Simulation summary

Within RS-DDH, a neutral Cl vacancy (site 1 of 2) in Li2AgBiCl6 (space group R3) (30-atom cell) is found to have a theoretical largest energy gap near the Fermi level of 2.498 eV, a theoretical HOMO-LUMO energy gap ΔEHL of 2.498 eV, a net spin magnetisation per cell of 1 Bohr magnetons and a maximum spin magnetic moment on a single atom of 0.371 Bohr magnetons. TlSe-type In0.5Ga0.5Te (space group I4/mcm) was studied in PBE0-1/3, where its theoretical largest energy gap near the Fermi level equals 1.100 eV and its theoretical HOMO-LUMO energy gap ΔEHL equals 1.100 eV. Within r2SCANh, a Re substitutional on Si in BaSi2 (space group P4332) (substituted fraction x = 1/16) (remark: doubtful: a hybrid seldom loses a moment, so this one has probably kept a false state from its start) is found to have a theoretical largest energy gap near the Fermi level of 0.512 eV, a theoretical HOMO-LUMO energy gap ΔEHL of 0.000 eV, a net spin magnetisation per cell of 0.000 Bohr magnetons and a maximum spin magnetic moment on a single atom of 0.001 Bohr magnetons. Experiment gives undoped BaSi2 (orthorhombic) a band gap of 1.3 eV (polycrystal, resistivity vs temperature). AlGa3NP3 (space group Pmm2) was studied in mTASK, where its theoretical largest energy gap near the Fermi level equals 1.723 eV and its theoretical HOMO-LUMO energy gap ΔEHL equals 1.723 eV. 24R-CSi was studied in optB88-vdW, where its theoretical largest energy gap near the Fermi level equals 1.892 eV and its theoretical HOMO-LUMO energy gap ΔEHL equals 1.892 eV. Experiment gives it a band gap of 2.73 eV (24-layer polytype, the lowest indirect exciton gap, at an unstated temperature). The neutral As vacancy (9-fold site) in ordered K1.5Na0.5CuAs (space group Pm) (32 atoms per supercell) was studied in HSE06, where its theoretical largest energy gap near the Fermi level equals 0.750 eV, its theoretical HOMO-LUMO energy gap ΔEHL equals 0.334 eV, its net spin magnetisation per cell equals 1 Bohr magnetons and its maximum spin magnetic moment on a single atom equals 0.064 Bohr magnetons. A Fe substitutional on Si in CN4Si2 (space group Pc) (substituted fraction x = 1/8) was studied in r2SCANh (remark: doubtful), where its theoretical largest energy gap near the Fermi level equals 2.141 eV. Within HSE06, a B substitutional on Te in beta-O3Te (substituted fraction x = 1/8) is found to have a theoretical largest energy gap near the Fermi level of 1.543 eV, a theoretical HOMO-LUMO energy gap ΔEHL of 1.543 eV, a net spin magnetisation per cell of 1 Bohr magnetons and a maximum spin magnetic moment on a single atom of 0.460 Bohr magnetons. Experimentally, undoped O3Te (VF3-type rhombohedral (phase I, beta-O3Te), R-3c) has a band gap of 3.25 eV (powder).